* Ti3Sn (Pm-3m): r2SCAN meta-GGA (remark: doubtful) mean Fermi velocity 1.896 10⁵ m/s
* Cl (chlorine) (Cmce, #64), pressure: 2 GPa: BLYP+D3 volume 25 Å³/atom [lab value: Cl (Cmce) at ambient pressure: volume = 27.53 Å³/atom (22 K, diffraction)]
* Hg2Mg3ZnS6 (Cm, #8): DFT (PBEsol) volume 23 Å³/atom
* Mn2SnNi9 (P-3m1, #164): DFT (PBEsol) transverse speed of sound in a polycrystal 3.166 km/s, elastic Debye temperature 468.4 K
* MgLiVO4 (Cmcm, #63), pressure: 10 GPa: M08-HX calculated smallest direct gap 8.924 eV [lab value: MgLiVO4 (Cmcm) at ambient pressure: band gap = 3.43 eV (powder, UV-Vis diffuse reflectance)]
* AgNi2Cu3 (P6/mmm): HSE12s lowest optical phonon at the zone centre (negative if imaginary) -78.47 cm⁻¹
* Mg3PtZn2 (P4/mmm): DFT (PBEsol) (remark: without LO-TO splitting) highest zone-center phonon 320 cm-1
* Rb2LiGaF6 (Fm-3m, #225): DFT (PBEsol) volume 14 Å³/atom [lab value: Rb2LiGaF6 (R-3m): volume = 14.17 Å³/atom (diffraction)]